Calculated properties

compound & symmetry & system & functional & remark & V/N [Å^3/atom] & experiment \\
\hline
TcPt$_3$O$_6$ & Cmmm & - & PET-MAD-S 1.6 (machine-learned potential) & doubtful: it relaxed to a cell whose proportions differ from the given one's by over 8% & 11.3 & - \\
Ti$_3$MoSi$_4$ & Pmmm & -1.5% biaxial strain in the (001) plane & DFT-r2SCAN & - & 14.2 & - \\
ZrPd$_2$Cu & I4/mmm & - & SevenNet-l3i5 (machine-learned potential) & - & 16.0 & - \\
Sr$_2$ZrPtO$_6$ & I4/m & - & SevenNet-l3i5+D3(BJ) (machine-learned potential) & - & 13.2 & - \\
LiFeBr$_2$I$_2$ & C2 & +0.75% biaxial strain in the (001) plane & DFT-HSE06 & - & 39.8 & - \\
magnesium germanium phosphide & I$\bar{4}$2d & at 6 GPa & DFT-HSE06 & - & 20.4 & - \\
C6H4F8N2O6 & P-1 & - & r2SCAN+D3(BJ) & - & 10.5 & volume = 11.69 Å³/atom (293 K, diffraction) \\
KAuCdS$_2$ & P2/c & +0.5% uniaxial strain along [100] & PET-OMat-S+D3(BJ) (machine-learned potential) & - & 25.4 & - \\
MgTaCo$_4$Ga$_2$ & P4/mmm & +0.75% uniaxial strain along [110] & DFT-PBEsol & - & 12.3 & - \\
FePt$_3$Ni$_{12}$ & P4/mmm & - & EAM (force field) & - & 11.3 & - \\
body-centered tetragonal niobium dioxide & I4$_1$/a & - & r2SCAN+D3(BJ) & - & 11.7 & volume = 11.72 Å³/atom (diffraction) \\
YHf3N4 & P63/mmc & - & DFT-HSE06 & - & 12.2 & - \\
CsKTi$_2$O$_{12}$I$_2$ & C2 & +2.4% biaxial strain in the (001) plane & DFT-r2SCAN & - & 16.9 & - \\
RbTaBr$_6$ & R$\bar{3}$m & - & DFT-r2SCAN & - & 34.9 & - \\
Cu$_8$SnGe & P422 & +0.5% uniaxial strain along [110] & PET-OMat-S (machine-learned potential) & - & 14.5 & - \\
Zr2CrMnCo2 & Cmcm & - & HISS & doubtful: it relaxed to a cell whose proportions differ from the given one's by over 8% & 17.9 & - \\
MgScAu & P$\bar{6}$2m & - & PET-OMat-S (machine-learned potential) & doubtful: it relaxed to a cell whose proportions differ from the given one's by over 8% & 20.4 & - \\
Ti$_4$Co$_3$Ni & Amm2 & - & DFT-r2SCAN & - & 13.2 & - \\
Ta$_4$Ag & I4/m & - & SevenNet-l3i5 (machine-learned potential) & doubtful: it relaxed to a cell whose proportions differ from the given one's by over 8% & 18.4 & - \\
zinc antimonate & C2/m & at 15 GPa & DFT-HSE06 & - & 11.0 & ZnSb2O6 (P42/mnm) at ambient pressure: volume = 11.19 Å³/atom (diffraction) \\
Sn$_4$NO & I4$_1$md & - & vdW-DF2 & - & 27.3 & - \\
Pd$_3$Zn$_2$In & P4/mmm & -2.4% uniaxial strain along [100] & PET-MAD-S 1.6 (machine-learned potential) & - & 15.1 & - \\
IrAl2 & Fm-3m & -1% uniaxial strain along [111] & SCAN & - & 16.3 & - \\
Si$_2$C$_3$ & C2/m & - & Tersoff (force field) & doubtful: it relaxed to a cell whose proportions differ from the given one's by over 8% & 9.5 & - \\